Simulation summary

Task: estimate the DFT-r2SCAN result for Nb6Ba5O18 [P4/mmm, tetragonal].
Answer: volume 13.9 Å³ per atom

Q: What does DFT-r2SCAN give for Hf15Ca16TeO48 [P1, triclinic]?
A: The volume is 12.8 Å³ per atom.

Q: What does DFT-r2SCAN give for V2Cu5CaO12 [P2, monoclinic]?
A: The volume is 9.9 Å³ per atom.

Task: estimate the DFT-r2SCAN result for TaNiSi [F-43m].
Answer: volume 14.9 Å³ per atom

Q: What does r2SCAN+rVV10 give for NiW4Si8P16 [R3m, rhombohedral] (non-spin-polarized)?
A: The volume is 17.9 Å³ per atom.

Task: estimate the r2SCAN+rVV10 result for GdTeBr [Pnma, orthorhombic].
Answer: volume 32.2 Å³ per atom

Q: What does DFT-r2SCAN give for α-VBiPbO5?
A: The volume is 15.9 Å³ per atom.

Task: estimate the r2SCAN+rVV10 result for MoSbAs22Te12Se24 [Pm].
Answer: volume 26.2 Å³ per atom

Task: estimate the r2SCAN+rVV10 result for ScSiSe3 [R-3, rhombohedral].
Answer: volume 24.3 Å³ per atom

Task: estimate the DFT-r2SCAN result for AlCuCa [Pbcm, orthorhombic].
Answer: volume 19.9 Å³ per atom

Q: What does DFT-r2SCAN give for Zn3Ni8GeSi12 [P1, triclinic]?
A: The volume is 13.2 Å³ per atom.

Q: What does DFT-r2SCAN give for SnHf2 [P6_3/mmc, hexagonal]?
A: The volume is 21.3 Å³ per atom.

Task: estimate the r2SCAN+rVV10 result for Tl2Se2O7 [C2/c].
Answer: volume 17.1 Å³ per atom

Q: What does r2SCAN+rVV10 give for Hg11GdPSe4S7 [Pc, monoclinic]?
A: The volume is 26.5 Å³ per atom.

Task: estimate the r2SCAN+rVV10 result for PbBe2Hf2Te2 [Cmmm, orthorhombic].
Answer: volume 20.4 Å³ per atom

Q: What does DFT-r2SCAN give for Ni12ZrHf11 [Imm2, orthorhombic]?
A: The volume is 16.0 Å³ per atom.

Task: estimate the DFT-r2SCAN result for Pt2W2Ti2C3 [P-3m1, trigonal].
Answer: volume 12.1 Å³ per atom

Q: What does DFT-r2SCAN give for Ti2In2O7 [C2/m, monoclinic]?
A: The volume is 13.7 Å³ per atom.

Task: estimate the DFT-r2SCAN result for 2H-CuFeO2 [P63/mmc].
Answer: volume 11.3 Å³ per atom
In the lab, it shows a volume of 11.42 Å³/atom (diffraction).

Task: estimate the DFT-r2SCAN result for PtSc2As [Cmcm, orthorhombic].
Answer: volume 19.8 Å³ per atom

Q: What does DFT-r2SCAN give for Ru3ErBa4O12 [C2/m, monoclinic]?
A: The volume is 14.4 Å³ per atom.

Q: What does DFT-r2SCAN give for Nb4Zr5In5N6 [P3m1, trigonal]?
A: The volume is 15.7 Å³ per atom.

Q: What does r2SCAN+rVV10 give for In2SeS2 [R3m, rhombohedral]?
A: The volume is 25.1 Å³ per atom.

Task: estimate the DFT-r2SCAN result for K3Na(SeO4)2 [C2/c].
Answer: volume 15.8 Å³ per atom
In experiments on it, the volume is 15.99 Å³/atom (diffraction).